## Zr2TiPtSe8 (space group P2/m, no. 10), at 1 GPa
rev-vdW-DF2 results
volume: 22.6 Å³ per atom

## Ba2Lu2O5 (space group Ima2, no. 46)
r²SCAN results
volume: 17.9 Å³ per atom

## zirconium tin carbide MAX phase (space group P6_3/mmc, no. 194)
AM05 results
volume: 17.6 Å³ per atom

## rorisite (CaFCl), +2.4% biaxial strain in the (001) plane
HSE06 results
volume: 17.6 Å³ per atom
lab value: unstrained CaFCl (P4/nmm): volume = 17.23 Å³/atom (diffraction)

## RaAgSF (space group P4/nmm, no. 129), -1.5% uniaxial strain along [001]
r²SCAN results
volume: 22.3 Å³ per atom

## Cr4CoRh (space group F-43m, no. 216)
SevenNet-l3i5 (machine-learned potential) results
volume: 12.4 Å³ per atom

## ScFeO3 (space group R-3c, no. 167)
SOGGA results
volume: 9.3 Å³ per atom

## Sn2SSe (space group P4/mmm)
PBEsol results
volume: 24.9 Å³ per atom